DFT results

r2SCAN meta-GGA run on ScPdP [Pnma] finished: volume = 15.8 Å³/atom
r2SCAN+rVV10 run on barium diazide [P2_1/m, no. 11] finished: net moment = 0.00 μB/atom
r2SCAN+U, with HSE06's ε∞ run on Li5Fe5Cr2O12 [C2] finished: static permittivity = 20.0
r2SCANh run on BaV4O9 [P2/c, no. 13] finished: volume = 11.9 Å³/atom; vs experiment: volume = 11.67 Å³/atom (150 K, diffraction)
r2SCAN meta-GGA run on ordered Mg0.5Zn0.5O [Pna2_1, no. 33], temperature: 300 finished: lattice thermal conductivity along c at 300 K by the Boltzmann equation in r2SCAN = 26.91 W/(m K)
phonons at Γ and the response to a field (r2SCAN) run on ZnIn2SnP4 [I-42m, no. 121] finished: static permittivity, as AMSET was given it = 12.8, polar phonon's effective energy = 41 meV
r2SCAN+U run on CrNbO4 [I41md] finished: largest atomic moment = 2.41 μB, magnetisation = 0.00 T, lead of parallel spins over the best other order = -1 meV per magnetic atom
r2SCAN+rVV10 run on Sr2ZnS3 [Pnma, no. 62], (210) face finished: surface energy = 0.65 J/m2